Formula  Symmetry  Case  Functional  Remark  Atomic volume [Å3/atom]  measured
cubic strontium stannate  Pm-3m, no. 221  uniaxially strained by -1% along [001]  DFT (PBE)  -  13.8  unstrained SrSnO3 (Pnma): volume 13.07 Å³/atom (diffraction)
In3Na5O4  Cmmm  -  DFT (PBE)  doubtful  17.8  -
LiTi2O4 spinel  -  -  PET-MAD-S 1.6 (machine-learned potential)  -  10.5  volume 10.55 Å³/atom (diffraction)
palladium  Fm-3m, no. 225  -  optB88-vdW  -  15.2  volume 14.71 Å³/atom (diffraction)
2H-Si0.5Ge0.5  -  -  DFT-LDA  -  20.8  -
ordered Hf0.5Zr0.5O2  P-4m2, no. 115  -  DFT (PBEsol)  -  11.0  -
Si2CGe  I-42d  -  PET-MAD-S 1.6+D3(BJ) (machine-learned potential)  -  14.7  -
CuGaSeTe  P4/mmm  -  DFT (PBE)  -  21.0  -
Mg2Cu  P6222  -  MACE-MPA-0 (machine-learned potential)  -  18.3  Mg2Cu (Fddd): volume 18.22 Å³/atom (diffraction)
LaYGa2S6  R32  at 15 GPa  PET-OMAD-S (machine-learned potential)  -  17.5  -
zinc-blende cuprous chloride  F-43m, no. 216  under biaxial strain of +0.75% in the (110) plane  CHGNet 0.3.0+D3(BJ) (machine-learned potential)  -  18.8  unstrained CuCl (F-43m): volume 19.90 Å³/atom (diffraction)
cubic boron phosphide  -  under biaxial strain of +1.6% in the (001) plane  PW91  -  12.1  unstrained BP (F-43m): volume 11.77 Å³/atom (diffraction)
HfRe2  P63/mmc, no. 194  -  DFT (PBEsol)  -  16.9  -
ordered Na0.5Li0.5FeP  P4mm, no. 99  under biaxial strain of +0.5% in the (001) plane  DFT (PBEsol)  -  14.8  -
Co2Cr3MnO8  R-3m, no. 166  -  PBE+U  -  10.9  -
CuAu-ordered Al0.5Ga0.5As  -  -  GFN1-xTB (tight binding)  -  22.8  -